* CsCl2 (space group I4/mmm): AM05 (remark: without LO-TO splitting) ω_max(Γ) 352 1/cm
* YLaO3 (space group R-3): DFT-HSE06 calculated band gap 5.48 eV
* In2GaNaF6 (space group R-3m): DFT-r2SCAN effective mass of electrons 0.47 m_e
* GaAl6N3As4 (space group R3m): r2SCAN+SOC density of states within about 0.4 eV of the Fermi energy 0.054 states/eV per atom
* RhCu2In (space group P4/mmm): DFT (LDA) cell volume per atom 13.6 A^3/atom
* SnCdK2S4 (space group C2): DFT-r2SCAN cell length a 9.609 Å, cell length b 8.916 Å, c 7.185 Å, density 3.168 g cm⁻³, average distance from each atom to its closest neighbor 2.612 Å, cell angle beta (conventional cell) 131.8 degrees; vs measured: SnCdK2S4 (monoclinic): density = 3.209 g/cm³ (calculated from lattice parameters, X-ray)
* Pt2NbMg (space group Cmmm): MS-PBEl cell volume per atom 15.7 A^3/atom
* SnCuY3S7 (space group P63): PET-MAD-S 1.6 (machine-learned potential) (remark: without LO-TO splitting) ω_max(Γ) 384 1/cm
* MgZn4Se3Te2 (space group Cm), -1% biaxial strain in the (001) plane: HSE12s calculated band gap 2.32 eV
* Er3Sb2Te (space group P-3m1), cell parameters taken from Y3Sb2Te: DFT-PBEsol calculated band gap 0.00 eV
* PNO2F6 (space group C2/m): HSE06+D3 (remark: doubtful: two programs disagree under rVV10) cell length a 8.733 Å, shortest N–neighbor distance in the first coordination shell 1.122 Å, maximum first-shell bond length around nitrogen 1.122 Å
* ZnAu2AgBa (space group I-4m2): DFT-HSE06 density of states within about 0.2 eV of the Fermi energy 0.385 states/eV per atom
* Cu2Se (space group Pn-3m): DFT (LDA) cell volume per atom 21.7 A^3/atom; vs measured: Cu2Se (F-43m): volume = 16.60 Å³/atom (diffraction)
* Cu2TeF6 (space group P-31m): SevenNet-l3i5+D3(BJ) (machine-learned potential) cell volume per atom 13.8 A^3/atom
* CdHgZn2S4 (space group R3m): PBEsol+U hole eff. mass (directional harmonic avg.) 0.357 m_e
* ordered Mg0.75Zn0.25O (space group P4/mmm), uniaxially strained by -4.5% along [100], zero transverse strain: DFT-r2SCAN E_strained − E_unstrained 23.07 meV/atom, uniaxial tensile stress (negative in compression) -18.14 GPa
* YCaC4 (space group Cmmm): DFT-r2SCAN Debye characteristic temperature from elastic data 475.2 K
* Zr3N2 (space group R-3m): PET-OMat-S (machine-learned potential) cell volume per atom 14.6 A^3/atom
* CsSnF3 (space group R3c): DFT (LDA) calculated lowest direct bandgap 3.789 eV
* PtK2Se2 (space group Cmc21): TM (remark: doubtful) hole eff. mass (directional harmonic avg.) 2.364 m_e
* Al4CuAg2Ir (space group P3m1): SevenNet-0 (machine-learned potential) E_form -0.31 eV/atom
* AgYOSe (space group P4/nmm): DFT-r2SCAN effective mass of electrons 0.25 m_e
* Cd2SnGeP4 (space group I-4): DFT-r2SCAN cell length a 5.844 Å, c 11.23 Å, density 4.677 g cm⁻³, average distance from each atom to its closest neighbor 2.420 Å
* ordered Sc0.25Ga0.25Al0.5N (space group R3m), +0.75% isotropic strain within the (0001) plane: DFT (LDA) cell volume per atom 11.5 A^3/atom
* TiV2SiC4 (space group P3m1): WC cell volume per atom 11.4 A^3/atom
* GaLaOS2 (space group Pca21): r2SCAN+D3(BJ)-ATM hole eff. mass (directional harmonic avg.) 0.710 m_e
* GaNiP (space group F-43m): BLYP cell volume per atom 15.4 A^3/atom
* BeO (space group P42/mnm), -2% uniaxial strain along [110]: Tersoff (force field) lowest ω_opt(Γ) (< 0 if imaginary) 197.5 1/cm
* ordered Si0.5Ge0.125Sn0.375 (space group P-43m): DFT-HSE06 (remark: without LO-TO splitting) ω_max(Γ) 371 1/cm
* FrLaO2 (space group P63/mmc): HSE03+SOC lowest ω_opt(Γ) (< 0 if imaginary) 29.61 1/cm
* Ga4AlAs2Bi3 (space group Imm2): DFT-PBEsol E_form -0.06 eV/atom
* CoFeSrSi2 (space group I-4m2), +1.5% isotropic strain within the (001) plane: PET-OMat-S (machine-learned potential) E_strained − E_unstrained 4.948 meV/atom, average in-plane stress (tensile positive) 3.095 GPa